Computed values

ordered Hf0.5Ti0.5O2(100) surface (Pmma, No. 51), 7.8 Å film / GGA-PBE / E_vac − E_CBM 4.28 eV
TiGeSi2N4O2 (P1, No. 1) / SevenNet-0 (machine-learned potential) / V/N 13.6 Å3/atom
orthorhombic perovskite sodium zinc fluoride / GGA-PBEsol / a-axis lattice constant 5.600 Å / lattice parameter b 7.757 Å / cell length c 5.404 Å / ρ 4.113 g cm⁻³ / mean nearest-neighbour distance 2.082 Å / shortest nearest-neighbor distance 2.030 Å; vs lab value: a = 5.579, b = 7.765, c = 5.409 Å (293 K, diffraction, on the paper's own axes)
indium(I) bromide (Cmcm, No. 63), two-dimensional (2D) nanosheet, 1 layer / PBE0@PBE / VBM depth below vacuum 5.85 eV
WSiC2 (R3m), (11-20) surface, 4.7 Å film / GGA-PBE / surface energy 1.90 J m-2
HfSi4C5 (I-4, No. 82), neutral antisite Si on the C sublattice (next to 1 Hf and 3 Si), 40-atom cell / r²SCAN / average outward displacement of the defect's nearest neighbors 0.336 Å / displacement d_max of the most displaced host atom 0.674 Å
Mg2CdZnO4 (R3m), (11-20) surface, 7.8 Å film / GGA-PBE / mean nearest-neighbour distance 1.982 Å / film thickness (nucleus to nucleus) 8.368 Å / shortest nearest-neighbor distance 1.786 Å
SnSi5(11-20) surface (P3m1, No. 156), 8.0 Å film, hydrogen-capped / revTPSS / VBM depth below vacuum 4.78 eV
Sc2O2Se (I4/mmm, No. 139) / HSEsol / calculated largest Eg near the Fermi energy 1.886 eV / calculated E_gap (HOMO-LUMO) 1.886 eV
BaTiO3 (Pm), neutral Ba vacancy, 30-atom cell / RPBE (remark: doubtful: the moment doesn't fit the electron count, so bands are partly filled on this k-mesh) / net spin magnetization integrated over the cell 1.55 Bohr magnetons / largest local spin magnetic moment μ_spin 0.201 Bohr magnetons
B20 MnSi (P213) / GGA-PBEsol / DOS within ~0.4 eV of EF 0.763 states/eV per atom / degree of spin polarisation around EF -20.66 % / largest local spin magnetic moment μ_spin 0.908 Bohr magnetons; vs lab value: ordered moment = 0.4 μB (cubic B20, for Mn, helimagnetic ordered state)
ordered Zr0.5Ti0.5Se2 (P2/m, No. 10), neutral Se-site vacancy (next to 2 Ti and 1 Zr), under +2.4% of biaxial strain in the (100) plane, 24-atom cell / LDA / DOS within ~0.4 eV of EF 0.378 states/eV per atom
cesium strontium bromide (Cm, No. 8) / PET-MAD-S 1.6 (machine-learned potential) (remark: doubtful) / formation enthalpy -2.39 eV per atom
HfNbN2(010) surface (C2/m, No. 12), 6.1 Å film / GGA-PBE / surface energy 2.32 J m-2
ordered Sn0.25Si0.25Ge0.5 (R3m, No. 160), neutral Sn-site vacancy, 28-atom cell / GGA-PBE / average outward displacement of the defect's nearest neighbors -0.476 Å / displacement d_max of the most displaced host atom 0.666 Å
Li2NbBiO6(11-20) surface (R-3, No. 148), 10.5 Å film / GGA-PBE / VBM depth below vacuum 7.12 eV
rock-salt titanium nitride, S substituting for N, 1 in 16 / GGA-PBE / DOS within ~0.4 eV of EF 0.408 states/eV per atom
InGa2Al2Sb5 (Cm, No. 8), neutral antisite In on the Al sublattice (site 1 of 2), 30-atom cell, from the pure elements / r²SCAN (remark: doubtful: it includes the strain energy of another functional's geometry) / energy of formation -0.01 eV
Mn4Pt5Ni7 (Cmm2, No. 35) / PET-OMat-S (machine-learned potential) / formation enthalpy -0.25 eV per atom
copper metasilicate (Pmma, No. 51), two-dimensional (2D) nanosheet, 1 layer / PBE+D3(BJ) (remark: not the ground state) / cleavage energy 0.72 J m-2
ordered TiSe0.5S0.5(11-20) surface (P-6m2, No. 187), 8.2 Å film / GGA-PBEsol / DOS within ~0.2 eV of EF 0.882 states/eV per atom
ordered GaTe0.75S0.25 (P3m1, No. 156) / PBE+D3(BJ) / V/N 27.8 Å3/atom
Be3CdO4 (Amm2, No. 38) / vdW-DF / V/N 10.1 Å3/atom
L21 FeCo2Si / CHGNet 0.3.0 (machine-learned potential) / V/N 11.1 Å3/atom